Calculated properties

compound  symmetry  system  theory  remark  result  observed
orthorhombic IrGe  Pnma, no. 62  -  PBEsol  -  length of lattice vector a 5.545 angstrom; unit-cell parameter b 3.571 angstrom; unit-cell edge length c 6.240 angstrom  a = 5.611, b = 3.49, c = 6.281 Å (diffraction, on the paper's own axes)
orthorhombic Hg3Cs2S4  Ibam, no. 72  -  BLYP  -  length of lattice vector a 6.637 angstrom; unit-cell parameter b 12.554 angstrom; unit-cell edge length c 14.994 angstrom  a = 6.278, b = 11.601, c = 14.431 Å (293 K, diffraction, on the paper's own axes)
orthorhombic LaTe3  Cmcm, no. 63  -  vdW-DF2  -  length of lattice vector a 4.597 angstrom; unit-cell parameter b 27.836 angstrom; unit-cell edge length c 4.597 angstrom  a = 4.404, c = 4.421 Å (single crystal, synchrotron X-ray diffraction, on the paper's own axes)
cubic TiBr4  -  -  PBE  -  length of lattice vector a 12.489 angstrom  a = 11.3 Å (cubic, X-ray diffraction)
Zn4Si2O7(OH)2·H2O  Imm2  -  r2SCANh  -  length of lattice vector a 8.412 angstrom; unit-cell parameter b 10.698 angstrom; unit-cell edge length c 5.083 angstrom  a = 8.366, b = 10.714, c = 5.113 Å (70 K, diffraction, on the paper's own axes)
rock-salt YbSe  Fm-3m, no. 225  -  vdW-DF3-opt2  -  length of lattice vector a 5.781 angstrom  a = 5.934 Å
Ba4Ga4SnSe12  P-421c  -  AM05  -  length of lattice vector a 13.744 angstrom; unit-cell edge length c 6.459 angstrom  a = 13.607, c = 6.51 Å (153 K, diffraction)
rock-salt YbS  Fm-3m  -  HSEsol  -  length of lattice vector a 5.633 angstrom  a = 5.694 Å
zinc-blende ZnTe  -  -  optB88-vdW  -  length of lattice vector a 6.166 angstrom  a = 6.101 Å (powder, X-ray diffraction)
LiGdF4  I41/a  -  PBE+D3  -  length of lattice vector a 5.228 angstrom; unit-cell edge length c 10.999 angstrom  -
rock-salt SmS  -  4f electrons treated as valence  PBE0  -  length of lattice vector a 5.985 angstrom  a = 5.97 Å (rocksalt, semiconducting phase)
NaLiHSiB3O8  P21/c  -  HSEsol  -  length of lattice vector a 6.718 angstrom; unit-cell parameter b 13.760 angstrom; unit-cell edge length c 7.655 angstrom; β 124.38 deg  -
orthorhombic Au3Ho  Pmmn, no. 59  -  HSE06+D3  -  length of lattice vector a 4.906 angstrom; unit-cell parameter b 5.991 angstrom; unit-cell edge length c 5.030 angstrom  a = 4.966, b = 6.06, c = 5.086 Å (diffraction, on the paper's own axes)
ilmenite NiTiO3  R-3  -  r²SCAN  -  length of lattice vector a 5.029 angstrom; unit-cell edge length c 13.742 angstrom  a = 5.03, c = 13.79 Å
1T-TiSe2  -  -  MS2  -  length of lattice vector a 3.539 angstrom; unit-cell edge length c 6.376 angstrom  a = 3.539, c = 6.008 Å (1T high-temperature phase, single crystal, 300 K, synchrotron single-crystal XRD)
alpha-ThC2  -  -  vdW-DF2  -  length of lattice vector a 6.917 angstrom; unit-cell parameter b 4.333 angstrom; unit-cell edge length c 6.942 angstrom; β 103.17 deg  a = 6.691, b = 4.231, c = 6.744 Å (monoclinic C2/c, powder, on the paper's own axes)
ThSi2  P6/mmm  -  vdW-DF3-opt2  -  length of lattice vector a 4.122 angstrom; unit-cell edge length c 4.140 angstrom  a = 4.136, c = 4.126 Å (X-ray diffraction)
Cu12Sb4S13  I-43m  -  r2SCAN-L  -  length of lattice vector a 10.349 angstrom  a = 10.327 Å (tetrahedrite, 298 K, X-ray diffraction)
GdB6  Pm-3m  -  BEEF-vdW  -  length of lattice vector a 4.116 angstrom  a = 4.13 Å (CaB6 type (D21))
zinc-blende CdTe  F-43m, no. 216  -  rev-vdW-DF2  -  length of lattice vector a 6.556 angstrom  a = 6.482 Å (zinc blende)
rock-salt ScN  Fm-3m, no. 225  -  BLYP  -  length of lattice vector a 4.552 angstrom  a = 4.502 Å (rocksalt)
tetragonal Co2B  I4/mcm, no. 140  -  revPBE+D3  -  length of lattice vector a 4.900 angstrom; unit-cell edge length c 4.177 angstrom  a = 5.006, c = 4.212 Å (tetragonal)
monoclinic Na2Zn3Se4O12  C2/c, no. 15  -  PBE+D3  -  length of lattice vector a 12.165 angstrom; unit-cell parameter b 6.696 angstrom; unit-cell edge length c 14.753 angstrom; β 90.58 deg  -
calcite-type MnCO3  -  -  PBE  -  length of lattice vector a 4.811 angstrom; unit-cell edge length c 15.856 angstrom  a = 4.768, c = 15.635 Å (rhodochrosite, single crystal, X-ray diffraction)
K2CrO4  Pnma  -  PBE  -  length of lattice vector a 7.759 angstrom; unit-cell parameter b 6.019 angstrom; unit-cell edge length c 10.578 angstrom  a = 7.663, b = 5.922, c = 10.388 Å (diffraction, on the paper's own axes)
orthorhombic Li4GeS4  Pnma, no. 62  -  BLYP  -  length of lattice vector a 14.213 angstrom; unit-cell parameter b 7.903 angstrom; unit-cell edge length c 6.375 angstrom  a = 14.034, b = 7.755, c = 6.15 Å (diffraction, on the paper's own axes)
monoclinic Cu3KS2  C2/m, no. 12  -  PBEsol  -  length of lattice vector a 14.357 angstrom; unit-cell parameter b 3.825 angstrom; unit-cell edge length c 8.154 angstrom; β 113.08 deg  a = 14.773, b = 3.946, c = 8.182 Å (single crystal, X-ray diffraction, on the paper's own axes)
orthorhombic SnSe  Pnma, no. 62  -  BLYP  it relaxed far from the starting structure  length of lattice vector a 13.567 angstrom; unit-cell parameter b 4.265 angstrom; unit-cell edge length c 5.020 angstrom  a = 11.48, b = 4.15, c = 4.43 Å (orthorhombic Pnma layered, ceramic, 300 K, Pnma setting, XRD, on the paper's own axes)
ilmenite (TiFeO3)  -  -  HSEsol  -  length of lattice vector a 5.036 angstrom; unit-cell edge length c 13.963 angstrom  a = 5.08, c = 14.03 Å (ilmenite)
orthorhombic TaCaO2N  Pmc21, no. 26  -  PBE+D3  -  length of lattice vector a 7.794 angstrom; unit-cell parameter b 5.552 angstrom; unit-cell edge length c 5.667 angstrom  -
RuGa2  Fddd  -  OFR2  -  length of lattice vector a 4.713 angstrom; unit-cell parameter b 8.173 angstrom; unit-cell edge length c 8.661 angstrom  a = 8.19, c = 8.712 Å (orthorhombic TiSi2 type, ceramic, powder XRD, on the paper's own axes)
rhombohedral BiAgP2Se6  R-3, no. 148  -  HSE06  -  length of lattice vector a 6.710 angstrom; unit-cell edge length c 44.077 angstrom  a = 6.644, c = 39.636 Å (powder X-ray diffraction)